Computed values

At the r2SCAN level, CsCl-type RuZr (remark: without LO-TO splitting) shows a maximum zone-center phonon frequency (no LO-TO splitting) of 189 cm-1. At the PBE+D3(BJ) level, tetragonal LaAlTe3 (I-4m2, tetragonal) (remark: without LO-TO splitting) shows a maximum zone-center phonon frequency (no LO-TO splitting) of 308 cm-1. At the MACE-MPA-0+D3(BJ) (machine-learned potential) level, rhombohedral ordered Cs0.5Li0.5Ta0.5Nb0.5O3 (R3m, rhombohedral) (remark: without LO-TO splitting) shows a maximum zone-center phonon frequency (no LO-TO splitting) of 854 cm-1. At the non-SCC DFTB (tight binding) level, orthorhombic tridymite (SiO2) (C2221) (+1.6% uniaxial strain along [100], other dimensions held) (remark: without LO-TO splitting) shows a maximum zone-center phonon frequency (no LO-TO splitting) of 1245 cm-1. Experimentally, unstrained SiO2 (rutile (stishovite), P42/mnm) has a highest zone-centre phonon of 967 cm⁻¹ (Raman scattering). At the PET-OMat-S+D3(BJ) (machine-learned potential) level, wurtzite ZnTe (P63mc) (-3% uniaxial strain along [0001], other dimensions held) (remark: without LO-TO splitting) shows a maximum zone-center phonon frequency (no LO-TO splitting) of 198 cm-1. As measured, unstrained ZnTe (zinc blende, F-43m) has a highest zone-centre phonon of 177 cm⁻¹ (single crystal, 300 K, off-resonance Raman). According to PBEsol, tetragonal Th2Cu (I4/mcm, tetragonal) (remark: without LO-TO splitting) has a maximum zone-center phonon frequency (no LO-TO splitting) of 146 cm-1. At the GFN1-xTB (tight binding) level, tetragonal CGeSi14 (P-42m, tetragonal) (remark: without LO-TO splitting) shows a maximum zone-center phonon frequency (no LO-TO splitting) of 485 cm-1. At the PET-MAD-S 1.6 (machine-learned potential) level, rhombohedral ordered In0.4Ga0.2Al0.4Sb (R3m, rhombohedral) (remark: without LO-TO splitting) shows a maximum zone-center phonon frequency (no LO-TO splitting) of 318 cm-1. At the LDA level, IrAl2 (I4/mmm) (remark: without LO-TO splitting) shows a maximum zone-center phonon frequency (no LO-TO splitting) of 453 cm-1. At the PBE level, Sc3BN4 (Cmc21) (remark: without LO-TO splitting) shows a maximum zone-center phonon frequency (no LO-TO splitting) of 1014 cm-1. According to Stillinger-Weber (force field), wurtzite mercuric sulfide (fixed CdS cell) (remark: without LO-TO splitting) has a maximum zone-center phonon frequency (no LO-TO splitting) of 353 cm-1. Measurements on unstrained HgS (P3121) find a highest zone-centre phonon of 342 cm⁻¹ (Raman and infrared spectroscopy). At the PET-OMat-S (machine-learned potential) level, orthorhombic Fe4Co5Pt (Cmmm, orthorhombic) (remark: without LO-TO splitting) shows a maximum zone-center phonon frequency (no LO-TO splitting) of 285 cm-1. According to PET-OMat-S (machine-learned potential), monoclinic Ta4Co6AgCu (Cm, monoclinic) (remark: without LO-TO splitting) has a maximum zone-center phonon frequency (no LO-TO splitting) of 376 cm-1. At the PET-OMat-S (machine-learned potential) level, trigonal Hf4ZrNbN6 (P3m1, trigonal) (remark: without LO-TO splitting) shows a maximum zone-center phonon frequency (no LO-TO splitting) of 533 cm-1. At the Tersoff (force field) level, trigonal ordered Si0.125Ge0.875 (P3m1, trigonal) (under uniaxial strain of -3% in the [0001] direction) (remark: without LO-TO splitting) shows a maximum zone-center phonon frequency (no LO-TO splitting) of 443 cm-1. At the SevenNet-l3i5 (machine-learned potential) level, WNbCSi (R3m) (remark: without LO-TO splitting) shows a maximum zone-center phonon frequency (no LO-TO splitting) of 573 cm-1.